At the optB88-vdW level, helvine (Mn4Be3Si3O12S) (remark: in its own antiferromagnetic order) shows a magnetic moment per atom of 0.00 μB per atom. According to BEEF-vdW, spinel CdYb2S4 (remark: in its own antiferromagnetic order) has a magnetic moment per atom of 0.00 μB per atom. According to r²SCAN+rVV10, Pb3Sc5 in P63/mcm has a magnetic moment per atom of 0.00 μB per atom. At the PBE0 level, CrNaSi2O6 in C2/c shows a magnetic moment per atom of 0.30 μB per atom. According to revPBE+D3, Pd2EuSi2 in I4/mmm (remark: in its own antiferromagnetic order) has a magnetic moment per atom of 0.00 μB per atom. At the BEEF-vdW level, B2 IrY shows a magnetic moment per atom of 0.00 μB per atom. At the revPBE level, CaCu5-type Ni5La shows a magnetic moment per atom of 0.25 μB per atom. According to HSE06 hybrid DFT, RbCoF3 in Pm-3m (remark: in its own antiferromagnetic order) has a magnetic moment per atom of 0.00 μB per atom. At the PBE+D3 level, delafossite CuFeO2 in R-3m (remark: in its own antiferromagnetic order) shows a magnetic moment per atom of 0.00 μB per atom. In experiments on CuFeO2 (R-3m), the saturation moment per atom is 1.25 μB (delafossite, rhombohedral, powder, in a saturating field, 8 K, pulsed-field magnetization). At the PBE+D3 level, calcite-type VBO3 shows a magnetic moment per atom of 0.40 μB per atom. Experimentally, it has a net moment of 0.362 μB/atom (from static magnetisation). At the PBE+D3 level, pyrite CoS2 shows a magnetic moment per atom of 0.32 μB per atom. Experiment gives CoS2 (Pa-3) a saturation moment per atom of 0.27 μB (pyrite, given as unpaired electrons per Co, saturation magnetization). According to HSE06+D3, tetragonal Mn2Sb (remark: D3 may have made this false) has a magnetic moment per atom of 0.26 μB per atom. As measured, it has a saturation moment per atom of 0.624 μB (Cu2Sb (C38) type, extrapolated to 0 K, magnetization).